DFT results

formula, symmetry, system, theory, remark, computed minimum direct band gap [eV], expt.
rocksalt LiF, -, -, HSE03, -, 11.95, band gap = 13.6 eV (direct)
ordered Ge₀.₃₇₅Si₀.₆₂₅, "Amm2, no. 38", uniaxially strained by -2.4% along [010], DFT-LDA, doubtful: the gap is so narrow that the bands may be crossed or inverted, 0.263, -
ordered Ga₀.₇₅Al₀.₂₅N, "P-43m, no. 215", +1% biaxial strain parallel to (110), HSE06@PBE, -, 3.650, "Ga0.75Al0.25N (alloy, P63mc): band gap = 3.95 eV (film, 106 nm, 300 K, spectroscopic ellipsometry)"
HfZrO4, -, "sheet, +2% uniaxial strain in its plane, at right angles to a shortest lattice vector", HSE06@PBE, -, 6.646, -
ordered Sn₀.₂₅Si₀.₇₅C, "P-43m, no. 215", "uniaxial ε_[111] = -3.6%, ε⊥ = 0", r2SCAN meta-GGA, -, 1.931, -
InGaAlN3, P3m1, "+2.4% uniaxial strain along [0001], other dimensions held", WC, -, 0.622, -
Mg₃Cd₃SeTe₅, "P3m1, no. 156", sheared by +4.5% between the [11-20] and [1-100] axes, SCAN, -, 1.407, -
beta-Si₃N₄, -, "uniaxial ε_[0001] = +2.25%, ε⊥ = 0", HSE06@PBE, -, 5.626, "unstrained Si3N4 (c (cubic), Fd-3m): band gap = 4.8 eV"
MgTiS₃, "P1, no. 1", sheared by +0.75% between the [100] and [010] axes, DFT (PBEsol), doubtful: the gap is so narrow that the bands may be crossed or inverted, 0.193, -
B₄PAsSb₂, "Pm, no. 6", -, PBEsol+D3(BJ), -, 0.529, -
pretulite (ScPO₄), -, +0.5% biaxial strain parallel to (001), HSE06 hybrid DFT, -, 7.013, -
SrHfO3, R3m, at 10 GPa, B3LYP, -, 6.064, "SrHfO3 (Pnma): band gap = 6.1 eV (film, spectroscopic ellipsometry)"